Simulation summary

Crystal	Space group	Case	lab value	Method	Remark	Result
Sn3GeS3Se5	P3m1	Cr substituting for Sn (site 2 of 3), 1 in 12	-	r2SCAN	-	total spin magnetic moment of the cell 2.041 μ_B; largest on-site spin moment 2.896 μ_B
HfNb2IrO8(010) slab	Cmmm, #65	10.2 Å thick film	-	vdW-DF2	doubtful: the run may have ended in a false, metastable or unconverged electronic or spin state	D(E) averaged from about 0.2 eV below to about 0.2 eV above E_F 0.168 states/eV per atom
RuCu8Al3	P3m1	neutral Al vacancy (next to 5 Cu and 3 Ru), 48-atom cell, from the pure elements	-	rMS-RPBEl	doubtful: it includes the strain energy of another functional's geometry	defect formation enthalpy ΔH_f 2.11 eV
ZrMoGe	Pnma	(010) surface, 3.5 Å film	-	PET-MAD-S 1.6 (machine-learned potential)	-	surface formation energy 2.20 J/m2
Cr4Fe5(100) slab	I4/mmm, #139	8.3 Å thick film	-	PBEsol+DMFT	-	largest paramagnetic-state d-shell local moment at long times 4.139 μ_B; largest instantaneous d-shell magnetic moment 4.271 μ_B
Hf2Fe2Zn	P4/mbm, #127	neutral vacancy on the zinc sublattice (V_Zn), relative to the pure elements, supercell of 30 atoms	-	PBEsol	-	defect formation enthalpy ΔH_f 2.57 eV
Nb6WZn	I4/mmm, #139	-	-	HISS	-	D(E) averaged from about 0.4 eV below to about 0.4 eV above E_F 0.812 states/eV per atom
La3FeAl3Si2(10-10) slab	P-62m, #189	18.3 Å thick film	-	PBEsol	-	D(E) averaged from about 0.2 eV below to about 0.2 eV above E_F 0.555 states/eV per atom
chalcopyrite CdSiAs2	I-42d	Bi substituting for Cd, 1 in 8	-	PBEsol+D3	doubtful: it includes the strain energy of another functional's geometry	energy of substitution 2.01 eV
Ca3Zn4(010) slab	Immm, #71	4.4 Å thick film	-	r2SCAN	-	E_vac − E_F 3.02 eV
Fe4Pt4Ni5	P-1, #2	gallium on the nickel site (Ga_Ni) (next to 4 Fe and 8 Ni), 1 out of 10	-	PET-OMat-S (machine-learned potential)	-	energy of substitution -0.45 eV
Pd6AgSb	P4/mmm, #123	neutral vacancy on the silver sublattice (V_Ag), relative to the pure elements, supercell of 32 atoms	-	MACE-MPA-0 (machine-learned potential)	-	defect formation enthalpy ΔH_f 1.28 eV
ScPt2Ga7	Fmmm, #69	tin on the gallium site (Sn_Ga) (12-fold site), 1 out of 21	-	rev-vdW-DF2	doubtful: it includes the strain energy of another functional's geometry	energy of substitution 0.60 eV
HfZrTiSnS8	P2/m	-	-	r2SCAN+D3(BJ)	-	lowest photon energy hν with α ≥ 10 μm⁻¹ 1.735 eV; optical reflectance for 589 nm light 35.71 %; 589 nm refractive index 3.687; imaginary part of the refractive index at 589 nm 0.987; 193 nm refractive index 2.465; imaginary part of the refractive index at 193 nm 1.992
CaY3Ag4	P4/mmm, #123	neutral silver-on-yttrium antisite (Ag_Y) (site 2 of 3), cell size N_atoms = 32	-	r2SCAN+rVV10	-	D(E) averaged from about 0.4 eV below to about 0.4 eV above E_F 0.651 states/eV per atom
ordered Sr0.5Ca0.5MoO4	I-4, #82	-	-	HSE06	-	calculated band-gap energy 5.22 eV
LiTl2GaF6	P-3m1	(11-20) surface, 8.8 Å film	-	LDA	doubtful: it includes the strain energy of another functional's geometry	surface formation energy 0.22 J/m2
BaY2O4	Cmcm	neutral O vacancy (next to 3 Y), 28-atom cell	-	HSE06	-	calculated maximum gap around the Fermi energy 3.589 eV; calculated electronic gap between occupied and empty levels 0.606 eV; total spin magnetic moment of the cell 0.000 μ_B; largest on-site spin moment 0.000 μ_B
TiAg2Cu3Al4(010) slab	Cm, #8	6.2 Å thick film	-	r2SCAN+D3(BJ)-ATM	-	surface formation energy 1.37 J/m2
InGeGaTe3	P3m1, #156	zinc on the gallium site (Zn_Ga), 1 out of 4	-	PBEsol+SOC	doubtful	energy of substitution 0.11 eV
Fr2Ga3	Fmmm, #69	tin on the gallium site (Sn_Ga) (5-fold site), 1 out of 18	-	mBEEF	doubtful: it includes the strain energy of another functional's geometry	energy of substitution 0.30 eV
InGa2P2Sb(010) slab	Imm2, #44	4.1 Å thick film	-	optB88-vdW	-	VBM depth below vacuum 4.30 eV
CaPd4Au8	C2/m, #12	neutral vacancy on the gold sublattice (V_Au) (10-fold site), relative to the pure elements, supercell of 26 atoms	-	r2SCAN	-	defect formation enthalpy ΔH_f 1.06 eV
La2Cl5At	Pm, #6	-	-	r2SCAN	-	calculated maximum gap around the Fermi energy 3.162 eV; calculated electronic gap between occupied and empty levels 3.162 eV
Nb5Se4	I4/m, #87	silver on the niobium site (Ag_Nb) (7-fold site), 1 out of 15	-	r2SCAN	-	D(E) averaged from about 0.4 eV below to about 0.4 eV above E_F 0.457 states/eV per atom
AgCu2PS4	Pmn21, #31	-	-	HSE06	-	calculated maximum gap around the Fermi energy 2.481 eV; calculated electronic gap between occupied and empty levels 2.481 eV
famatinite-type In0.25Ga0.75N(100) slab	-	4.6 Å thick film	In0.25Ga0.75N (alloy, P63mc): band gap 2.55 eV (film, 105 nm, 295 K, optical transmission)	PBEsol	-	calculated smallest valence-to-conduction band gap at the same k-point 0.599 eV
Sr2HfPbO6	P21/c, #14	-	-	PBEsol	-	formation energy from the elements -2.61 eV/atom
ordered Ga1.5Al0.5Se0.5Te2.5	Cm, #8	-	-	WC	-	electron effective mass 0.15 m_e
ordered AlTeBr0.25Cl0.25I0.5	P1, #1	-	-	HSE06+D3	-	electron effective mass 0.38 m_e
AgZnGa	-	(11-20)-oriented slab, ~9 Å thick, outermost Ag replaced by Au	-	LDA	doubtful	D(E) averaged from about 0.2 eV below to about 0.2 eV above E_F 0.286 states/eV per atom
Sr2NiO3Cl	P4/nmm	(100) surface, 3.8 Å film	-	HISS	-	largest on-site spin moment 1.050 μ_B